Calculated properties

Q: What does HSE06 give for orthorhombic TaSnGaO$_{6}$ [Pbcn]?
A: The computed band gap is 5.24 eV.

Q: What does HSE06 give for hexagonal Mo$_{3}$NaSe$_{3}$ [P6$_{3}$/m]?
A: The computed band gap is 0.35 eV.

Task: estimate the HSE06 result for tetragonal OsY$_{2}$O$_{6}$ [P4$_{2}$/mnm].
Answer: computed band gap 0.79 eV

Task: estimate the r²SCAN result for monoclinic Cd$_{2}$Pb$_{3}$S$_{3}$F$_{4}$ [C2].
Answer: computed band gap 2.65 eV

Q: What does r²SCAN give for trigonal AuCa$_{2}$C$_{6}$ [P$\bar{3}$m1]?
A: The computed band gap is 0.00 eV.

Task: estimate the HSE06 result for monoclinic Zn$_{4}$K$_{8}$Ge$_{4}$O$_{15}$ [P2$_{1}$].
Answer: computed band gap 4.08 eV

Task: estimate the r²SCAN+rVV10 result for orthorhombic HfNa$_{2}$GeO$_{5}$ [Cmc2$_{1}$].
Answer: computed band gap 3.99 eV

Q: What does DD-r²SCANH with spin-orbit coupling give for BaAg2SiSe2S2 [C2]?
A: The computed band gap is 2.11 eV.

Q: What does rev-vdW-DF2 give for rhombohedral indium monoselenide (InSe) [R$\bar{3}$m]?
A: The computed band gap is 0.50 eV.
In the lab, InSe (phase not stated) shows a band gap of 1.26 eV.

Q: What does HSEsol give for orthorhombic Zn$_{16}$Cd$_{16}$OTe$_{31}$ [Cmm2]?
A: The computed band gap is 1.24 eV.

Q: What does r²SCANh give for triclinic AlGa$_{2}$ZnGeN$_{5}$ [P1]?
A: The computed band gap is 2.86 eV.

Task: estimate the r²SCAN result for triclinic InSi$_{18}$As$_{6}$ [P1].
Answer: computed band gap 0.00 eV

Task: estimate the HSE06 result for monoclinic MgLu$_{2}$GeO$_{6}$ [P2$_{1}$/c].
Answer: computed band gap 6.56 eV

Q: What does DD-r²SCANH with spin-orbit coupling give for CdSnSe2 [Cmc21]?
A: The computed band gap is 2.06 eV.

Q: What does HSE06 give for tetragonal ZnAg$_{2}$SiTe$_{4}$ [I$\bar{4}$]?
A: The computed band gap is 1.56 eV.

Q: What does HSE06 give for orthorhombic Ti$_{4}$Pb$_{5}$O$_{13}$ [Pmmn]?
A: The computed band gap is 3.22 eV.

Task: estimate the r²SCAN+U result for monoclinic FeMg$_{4}$O$_{5}$ [Cm].
Answer: computed band gap 2.97 eV

Task: estimate the HSE06 result for monoclinic MoWS$_{4}$ [Pm].
Answer: computed band gap 1.43 eV
As measured, MoWS4 (alloy, P63/mmc) has a band gap of 1.4 eV (photoluminescence at ambient conditions).

Task: estimate the HSE06 result for trigonal Mg$_{8}$Th$_{6}$Na$_{2}$RbP$_{8}$N$_{6}$H [P3m1].
Answer: computed band gap 0.37 eV

Q: What does HSE06 give for trigonal BaSe$_{3}$S$_{4}$ [P3]?
A: The computed band gap is 2.06 eV.

Task: estimate the r²SCAN+D4 result for trigonal GaTeBr [P3m1].
Answer: computed band gap 2.11 eV

Task: estimate the r²SCAN result for tetragonal Fe$_{12}$B$_{4}$As$_{3}$ [P4$_{2}$/mmc].
Answer: computed band gap 0.00 eV

Q: What does HSE06 give for NiGeS [Pca21]?
A: The computed band gap is 0.39 eV.

Task: estimate the DD-r²SCANH with spin-orbit coupling result for monoclinic CdP$_{2}$H [P2/c].
Answer: computed band gap 2.38 eV